First-principles data

Q: What does DFT (PBEsol) give for ScInCr2O8 [P-3m1]?
A: The volume per atom is 15.8 Å³ per atom.

Q: What does DFT (PBEsol) give for Ag2Cu2Cd2SnGeSe8 [C2]?
A: The volume per atom is 24.9 Å³ per atom.

Q: What does DFT (PBEsol) give for Ruddlesden-Popper Ba2ZrO4 [I4/mmm]?
A: The volume per atom is 16.6 Å³ per atom.
In the lab, it shows a volume of 17.16 Å³/atom (diffraction).

Task: estimate the DFT (PBEsol) result for Ta3Nb3PdPt [R3].
Answer: volume per atom 16.9 Å³ per atom

Q: What does r2SCAN meta-GGA give for Sr2Ni4Mg3Zn3 [Cmmm]?
A: The volume per atom is 18.1 Å³ per atom.

Task: estimate the HSEsol result for ordered In2Se0.5S0.5 [Pm].
Answer: volume per atom 24.8 Å³ per atom

Task: estimate the HSE06 hybrid DFT result for Sn4Ge4SeSTe6 [P-1].
Answer: volume per atom 27.9 Å³ per atom

Task: estimate the MACE-MPA-0 (machine-learned potential) result for Ba2SO5 [C2].
Answer: volume per atom 18.6 Å³ per atom

Q: What does r2SCAN+rVV10 give for Ti2CoPd [P4/mmm]?
A: The volume per atom is 14.2 Å³ per atom.

Task: estimate the HSE06 hybrid DFT result for BaAlAsPO8 [P3m1].
Answer: volume per atom 14.3 Å³ per atom

Q: What does HSE06 hybrid DFT give for Hf4Ti2SiGe3 [Cm]?
A: The volume per atom is 18.0 Å³ per atom.

Task: estimate the PET-OMat-S (machine-learned potential) result for MgNbPt2 [P4/mmm].
Answer: volume per atom 16.2 Å³ per atom

Task: estimate the r2SCAN meta-GGA result for La2Ag3Ni [Pmm2].
Answer: volume per atom 23.5 Å³ per atom

Task: estimate the r2SCAN meta-GGA result for Cu5Zn6 [Immm].
Answer: volume per atom 13.0 Å³ per atom

Task: estimate the r2SCAN meta-GGA result for PtAg3Zn4 [P4/mmm].
Answer: volume per atom 15.2 Å³ per atom

Q: What does r2SCAN meta-GGA give for In2GaBP4 [Pmm2]?
A: The volume per atom is 20.3 Å³ per atom.

Task: estimate the r2SCANh+SOC result for MgHgZn2Se4 [Cm].
Answer: volume per atom 25.0 Å³ per atom

Task: estimate the MACE-MPA-0 (machine-learned potential) result for BaGa2Ge2 [P-3m1].
Answer: volume per atom 25.9 Å³ per atom

Q: What does r2SCAN meta-GGA give for Cu4Zn2SiGeS8 [Amm2]?
A: The volume per atom is 18.2 Å³ per atom.

Task: estimate the r2SCAN meta-GGA result for Ti3CoPd2 [P4/mmm] (remark: doubtful: it relaxed to a cell whose proportions differ from the given one's by over 8%).
Answer: volume per atom 14.9 Å³ per atom

Q: What does DFT (PBEsol) give for HfAu8 [I4/mmm]?
A: The volume per atom is 17.3 Å³ per atom.

Q: What does SevenNet-l3i5 (machine-learned potential) give for Ti3TaNb2Ru6 [P-3m1]?
A: The volume per atom is 15.4 Å³ per atom.

Task: estimate the MACE-MPA-0+D3(BJ) (machine-learned potential) result for Sr2Sb2O2Te3 [C2/m].
Answer: volume per atom 26.3 Å³ per atom

Q: What does SOGGA give for NiPdGe [P-62m]?
A: The volume per atom is 13.1 Å³ per atom.